Computed values

When 8H-ZnS is calculated with PBE+D3, the volume is 19.6 Å³ per atom. In experiments on ZnS (P63mc), the volume is 19.71 Å³/atom (8-layer polytype, diffraction).